Simulation summary

- rhombohedral Al1 Cd1 Sb1 Se1 [R3m], -1% biaxial strain in the (0001) plane: evGW0@r2SCAN calculated smallest direct gap 1.521 eV
- monoclinic Cd2 Mg1 Te4 Zn1 [Cm], -3% biaxial strain in the (010) plane: evGW0@PBEsol calculated smallest direct gap 1.807 eV
- monoclinic Cl2 Hf1 I4 K2 [C2/m], +2.4% uniaxial strain along [001], other dimensions held: MVS calculated smallest direct gap 2.910 eV
- tetragonal Cd1 O5 Zn4 [I4/mmm], on the lattice of MgZn4O5: HSE06 calculated smallest direct gap 3.949 eV
- tetragonal Ca1 Pb2 Sn1 Te4 [P4/mmm], +2.4% biaxial strain in the (001) plane, other dimensions held: LDA calculated smallest direct gap 0.794 eV
- rock-salt BaO [Fm-3m], +1.6% uniaxial strain along [001]: DSH calculated smallest direct gap 4.586 eV; vs experimental value: unstrained BaO (NaCl type, Fm-3m): smallest direct gap 3.98 eV (single crystal, 2 K, direct gap at X point)
- orthorhombic Ca1 Hf2 O6 Sr1 [Imm2]: mTASK calculated smallest direct gap 5.835 eV
- orthorhombic Br1 I2 La1 [Cmcm], -1.5% biaxial strain in the (010) plane: HSE06+D3 calculated smallest direct gap 3.299 eV, energy relative to the unstrained cell 3.574 meV/atom, mean in-plane stress, positive in tension -1.048 GPa
- HfO2 [P42/nmc], -3.6% biaxial strain in the (001) plane: LDA calculated smallest direct gap 4.602 eV; vs experimental value: unstrained HfO2 (monoclinic, P21/c): smallest direct gap 5.61 eV (powder, 300 K, diffuse reflectance)
- tetragonal As4 Ga2 Sn1 Zn1 [I-42m]: HSE06 calculated smallest direct gap 0.976 eV
- monoclinic Ge2 O7 Sc1 Y1 [C2]: r2SCAN0 calculated smallest direct gap 7.064 eV
- trigonal Cd3 Se1 Te5 Zn3 [P3m1], +3% uniaxial strain along [0001]: HSE06 calculated smallest direct gap 1.032 eV, energy relative to the unstrained cell 6.106 meV/atom, uniaxial stress, positive in tension 2.113 GPa
- MgAl2GeO6 [R3], on the lattice of MgAl2SnO6: PBEsol calculated smallest direct gap 3.709 eV
- trigonal La4 O9 Sc2 [P3m1]: PBEsol calculated smallest direct gap 3.189 eV
- orthorhombic Al2 Ga1 Sb3 [C222]: LDA calculated smallest direct gap 0.792 eV
- tetragonal Al1 As1 B2 P2 [I-4m2], +2% biaxial strain in the (001) plane: GW (G₀W₀@r2SCAN) calculated smallest direct gap 1.530 eV